{"compound": "vacancy-ordered double perovskite Cs2SnCl6", "method": "HSE06@PBE", "computed energy band gap [eV]": 3.99, "lab value": "optical gap = 4.89 eV (powder, diffuse reflectance)"}
{"compound": "ScInAlN3", "space_group": "I4mm, No. 107", "method": "HSE03", "computed energy band gap [eV]": 1.79}
{"compound": "NiSi (100) surface", "space_group": "Pmmn, No. 59", "system": "thickness t = 4.4 Å", "method": "r²SCAN+rVV10", "computed energy band gap [eV]": 0.00, "lab value": "bulk NiSi (Pnma): band gap = 0 eV (a metal, no gap)"}
{"compound": "ordered Na0.5Li0.5GaS2", "space_group": "I-4, No. 82", "method": "LDA", "computed energy band gap [eV]": 2.61}